## Ga₅P₃Se₃ [Pmc2₁]
HSE06 results
theoretical bandgap: 2.12 eV

## RaHfTe3 [Pnma]
HSE06 results
theoretical bandgap: 0.85 eV

## stishovite (silicon dioxide) [P4₂/mnm]
HSE06 results
theoretical bandgap: 7.66 eV
lab value: optical gap = 8.75 eV (single crystal, 290 K, optical absorption threshold)

## Sc2Cu3Al5 [Cmc21]
PBEsol results
theoretical bandgap: 0.00 eV

## ScSiO₂N [C2/m]
DD-r²SCANH results
theoretical bandgap: 4.59 eV

## Sn4AsP3 [P-3]
HSE06 results
theoretical bandgap: 0.00 eV

## Zr2FeNiSb2 [I-42d]
HSE06 results
theoretical bandgap: 0.94 eV

## SrCaVMoO₆ [Pc]
r2SCAN results
theoretical bandgap: 0.31 eV

## zinc silicon arsenide [Pna2₁]
HSE06 results
theoretical bandgap: 1.68 eV
lab value: ZnSiAs2 (chalcopyrite, I-42d): band gap = 1.7 eV (298 K)

## Si(SO₄)₂ [P3̄]
HSE06 results
theoretical bandgap: 7.49 eV

## ordered Ga₀.₇₅Al₀.₂₅N [Cm]
HSE06 results
theoretical bandgap: 3.75 eV
lab value: Ga0.75Al0.25N (alloy, P63mc): band gap = 3.95 eV (film, 106 nm, 300 K, spectroscopic ellipsometry)

## Ruddlesden-Popper SrLa₂Al₂O₇ [I4/mmm]
HSE06 results
theoretical bandgap: 4.38 eV

## SrAg4Sb2 [R-3m]
r²SCAN+rVV10 results
theoretical bandgap: 0.00 eV

## NaLi2PO4 [Pmn21]
HSE06 results
theoretical bandgap: 7.29 eV

## molybdenite (molybdenum disulphide) [P6₃/mmc]
DD-r²SCANH with spin-orbit coupling results
theoretical bandgap: 1.42 eV

## Tc3GaAl2Si3 [Pmmn]
HSEsol results
theoretical bandgap: 1.31 eV

## K₁₀Sn(PO₄)₄ [P1]
HSE06 results
theoretical bandgap: 5.29 eV

## thorium(IV) nitride [I4̄3d]
G0W0 with spin-orbit coupling results
theoretical bandgap: 2.33 eV
lab value: Th3N4 (R-3m): band gap = 1.7 eV

## In₅Ga₂ [Ibam]
r2SCAN results
theoretical bandgap: 0.00 eV

## MgBeMn₂Ga₄Mo₃O₁₆ [P3m1]
HSE06 results
theoretical bandgap: 2.23 eV

## BeGeN₂ [Pmc2₁]
HSE06 results
theoretical bandgap: 4.83 eV

## Na₃WSb₃Te₂O₁₈ [P321]
HSE06 results
theoretical bandgap: 4.22 eV

## BiNOF₆ [Pa3̄]
r²SCAN+rVV10 results
theoretical bandgap: 3.27 eV

## Rb4Pd2PoSe2S [Pmm2]
vdW-DF3-opt2 results
theoretical bandgap: 0.37 eV